DFT results

## DyAl2Si2 (P-3m1)
r²SCAN results
formation energy: -0.42 eV per atom

## tetragonal Cl2Rh4Ru2Y7 (I4/mmm)
r2SCAN+rVV10 results
formation energy: -0.99 eV per atom

## tetragonal In4Li2Mg (P4/mmm)
r²SCAN results
formation energy: -0.21 eV per atom

## monoclinic AlBr2I (Cm)
rev-vdW-DF2 results
formation energy: -0.94 eV per atom

## triclinic Ga2GeO5 (P-1)
r²SCAN results
formation energy: -1.97 eV per atom

## Zr2Be2SiB (Pmmn)
r²SCAN results
formation energy: -0.70 eV per atom

## LiSrTl2 (Fm-3m)
r²SCAN results
formation energy: -0.34 eV per atom

## hexagonal GeNTi2 (P6_3/mmc)
r²SCAN results
formation energy: -1.28 eV per atom

## orthorhombic AgLiO (Cmme)
r²SCAN results
formation energy: -1.05 eV per atom

## tetragonal BaCuS4 (P4/m)
r2SCAN+rVV10 results
formation energy: -0.90 eV per atom

## orthorhombic B2BaSe4 (Cccm)
r2SCAN+rVV10 results
formation energy: -0.85 eV per atom

## RbHgAuSe2 (Cmme)
r2SCAN+rVV10 results
formation energy: -0.59 eV per atom

## LaSn2Bi (P4/mmm)
r²SCAN results
formation energy: -0.55 eV per atom

## A15 InNb3
r²SCAN results
formation energy: -0.05 eV per atom

## Rb2PbF6 (P-3m1)
r²SCAN results
formation energy: -2.64 eV per atom

## NaZrO(BO3) (Pnma)
r²SCAN results
formation energy: -2.90 eV per atom

## tetragonal BeCu2Se4Si (I-42m)
r²SCAN results
formation energy: -0.48 eV per atom

## monoclinic Ni5Si3Sr2 (P2_1/m)
r2SCAN+rVV10 results
formation energy: -0.49 eV per atom

## beta-Li3O4P
r2SCAN+rVV10 results
formation energy: -2.62 eV per atom
expt.: formation enthalpy = -2096 kJ/mol (powder, 298.15 K, evaluated thermochemical data)

## hexagonal AuHgYb (P-62m)
r²SCAN results
formation energy: -0.72 eV per atom

## orthorhombic CaLiMg (Imma)
GGA-PBEsol results
formation energy: -0.08 eV per atom

## tetragonal BaGa2InTl (I-4m2)
GGA-PBEsol results
formation energy: -0.39 eV per atom

## Na2Th2P3F (R3m)
r²SCAN results
formation energy: -1.64 eV per atom

## monoclinic CaNa2O8Te2 (P2)
r²SCAN results
formation energy: -1.62 eV per atom